{"formula": "monoclinic tungsten diphosphide", "case": "+0.8% uniaxial deformation along [010]", "experiment": "unstrained WP2 (C2/m): volume 14.60 Å³/atom (diffraction)", "xc": "rev-vdW-DF2", "volume per atom [Å³ per atom]": 14.9}
{"formula": "MnFeNi", "sg": "I4mm", "case": "+0.75% biaxial strain in the (001) plane", "xc": "MEAM (force field)", "volume per atom [Å³ per atom]": 11.8}
{"formula": "lutetium nickel borocarbide", "sg": "I4/mmm", "experiment": "a = 3.464, c = 10.631 Å (diffraction)", "xc": "PBE", "lattice parameter a [Å]": 3.472, "lattice parameter c [Å]": 10.57, "theoretical density [g cm⁻³]": 8.495, "average distance from each atom to its closest neighbor [Å]": 1.849}
{"formula": "PdCoGe₄", "sg": "R3̄m", "case": "10 GPa", "xc": "rVV10", "density of states within about 0.2 eV of the Fermi energy [states/eV per atom]": 0.373}
{"formula": "HfO2", "sg": "P42/nmc", "case": "+3% biaxial strain in the (001) plane", "experiment": "unstrained HfO2 (phase not stated): band gap 5.8 eV", "xc": "HSE06@PBE", "computed band gap [eV]": 5.98}
{"formula": "TiSO5", "sg": "Pnma", "case": "+3% shear strain between [100] and [001]", "xc": "PBE", "strain energy per atom [meV per atom]": 1.177, "stress in shear [GPa]": 0.960}
{"formula": "RuCo₃Si₄", "sg": "R3", "case": "shear strain of +1.8% between the [11̄00] and [0001] directions", "xc": "MACE-MPA-0 (machine-learned potential)", "strain energy per atom [meV per atom]": 1.424, "stress in shear [GPa]": 2.226}
{"formula": "NaLiSiH₆", "sg": "F4̄3m", "xc": "PBE", "c44 [GPa]": 21.69, "νH": 0.220, "longitudinal sound velocity vl (polycrystalline) [km s⁻¹]": 6.898, "aggregate shear-wave velocity VS [km s⁻¹]": 4.135, "θD from elastic constants [K]": 637.3}
{"formula": "Pb₂ZrNbO₆", "sg": "P4/mmm", "xc": "r2SCAN", "formation enthalpy [eV atom⁻¹]": -2.45}
{"formula": "La₂LuAlO₆", "sg": "P6̄m2", "xc": "MACE-MPA-0 (machine-learned potential)", "remark": "without LO-TO splitting", "highest phonon wavenumber at q = 0 (without LO–TO splitting) [cm⁻¹]": 817}
{"formula": "AuInO₂", "sg": "R3̄m", "xc": "LDA", "bulk modulus B0 [GPa]": 148}
{"formula": "Pb2CuWS6", "sg": "I4/m", "xc": "PET-MAD-S 1.6 (machine-learned potential)", "volume per atom [Å³ per atom]": 20.6}